crystal & space group & case & experiment & method & remark & result \\
\hline
VRuSi & #216 & - & - & PBEsol & - & E$_{form}$ -0.3 eV per atom \\
TiTaNbCo$_{9}$ & #38 & - & - & PBE & - & longest Co bond length in the first coordination shell 2.594 Å \\
AlB$_{2}$N$_{2}$P & #44 & - & - & PBEsol & - & atomic volume 13 Å3/atom \\
Se & #221 & - & Se (P21/c): volume = 28.47 Å³/atom (173 K, diffraction) & PBE+D4 & - & atomic volume 22 Å3/atom \\
WMo$_{3}$Ir$_{2}$Pt$_{2}$ & #25 & - & - & rSCAN & - & DOS within ~0.2 eV of E$_{F}$ 0.493 states/eV per atom \\
GeSi$_{13}$ & #160 & [1$\bar{1}$00] axis strained uniaxially by -3% & - & MACE-MPA-0 (machine-learned potential) & - & atomic volume 20 Å3/atom \\
Bi$_{2}$Sb$_{2}$S$_{3}$Te$_{3}$ & #8 & [010] axis strained uniaxially by +0.75% & - & PBE+D3(BJ) & - & unit-cell parameter a 19.36 Å; unit cell dimension b 4.172 Å; lattice parameter c 7.156 Å; theoretical density 6.595 g cm⁻³; mean nearest-neighbour distance 2.826 Å; min. Bi–1NN distance 2.747 Å \\
HfZrO$_{4}$ & #65 & - & - & SCAN & doubtful: it includes the strain energy of another functional's geometry & E$_{form}$ -3.8 eV per atom \\
TaSiC$_{2}$ & #160 & - & - & PW91 & doubtful: it includes the strain energy of another functional's geometry & E$_{form}$ 0.0 eV per atom \\
YInF$_{6}$ & #123 & (110) biaxial strain, ε = +1.5% & - & r2SCAN & - & effective mass of electrons 0.59 m0 \\
ZnTe & F-43m & +2% biaxial strain in the (111) plane & unstrained ZnTe (F-43m): volume = 28.22 Å³/atom (diffraction) & PET-OMat-S+D3(BJ) (machine-learned potential) & - & atomic volume 29 Å3/atom \\
NbReS$_{3}$Se & - & 2D form & - & LDA & doubtful & VBM depth below vacuum 6.0 eV \\